When MoFeCdAl9 in P-6m2 is calculated with PET-OMat-S (machine-learned potential), the volume is 16.8 Å³/atom.
We ran DFT-LDA on CdZnSSe in P3m1 (+1% biaxial strain in the (0001) plane) and found that its volume is 22.9 Å³/atom.
We ran PBEsol+D3(BJ) on GaBP2 in P-4m2 (at 15 GPa) and found that its volume is 13.9 Å³/atom.
When NbZrCrN3 in P3m1 is calculated with GGA-PBE, the volume is 10.6 Å³/atom.
We ran PET-OMat-S (machine-learned potential) on MgZnO2 in Cm (-1% uniaxial strain along [100]) and found that its volume is 12.3 Å³/atom.
When Ca3BiPAs2 in P-6m2 is calculated with GGA-PBEsol, the volume is 35.0 Å³/atom.
We ran optB88-vdW on W2Nb2Se7Te in Pm and found that its volume is 23.0 Å³/atom.
We ran SevenNet-0 (machine-learned potential) on In5AlN3As3 in Cm (+2.25% uniaxial strain along [010]) and found that its volume is 20.8 Å³/atom.
When KRbPt2O3 in R-3m is calculated with CHGNet 0.3.0 (machine-learned potential), the volume is 30.0 Å³/atom.
We ran PET-OMat-S (machine-learned potential) on AlTaCSi in R3m and found that its volume is 13.4 Å³/atom.
When KNbSe2 in P6_3/mmc (-3% biaxial strain in the (0001) plane) is calculated with GGA-PBEsol, the volume is 21.1 Å³/atom. When unstrained KNbSe2 (P63/mmc) is measured, the volume is 22.34 Å³/atom (diffraction).
When YGa2Al3N6 in P3m1 is calculated with PET-OMAD-S (machine-learned potential), the volume is 11.9 Å³/atom.
We ran PET-OMAD-S (machine-learned potential) on Ag3Al5 in P4/mmm and found that its volume is 16.2 Å³/atom.
We ran DFT-LDA on W2MoVS8 in Pmm2 and found that its volume is 16.6 Å³/atom.
When GeSi2 in P3m1 is calculated with BLYP, the volume is 23.0 Å³/atom.
When TiW in Cmmm (+2% biaxial strain in the (010) plane) is calculated with GGA-PBE, the volume is 16.5 Å³/atom.
We ran GGA-PBE on HfSnW2N4O4 in Cm and found that its volume is 14.1 Å³/atom.
When Au3Bi2Sn in C2/m is calculated with GGA-PBEsol, the volume is 23.5 Å³/atom.
We ran GGA-PBE on MgZnSe2 in P3m1 and found that its volume is 25.3 Å³/atom.
When HfZr3C4 in C2/m is calculated with GGA-PBE, the volume is 12.9 Å³/atom.
We ran PET-MAD-S 1.6 (machine-learned potential) on Ge5C in P-62m and found that its volume is 18.6 Å³/atom.
When tetragonal SrHfO3 (+3% biaxial strain in the (001) plane) is calculated with PET-OMat-S (machine-learned potential), the volume is 14.5 Å³/atom.
When SnZn2O3 in Cm is calculated with RPBE, the volume is 16.8 Å³/atom.
When GeSi7 in R3 is calculated with GGA-PBEsol, the volume is 18.4 Å³/atom.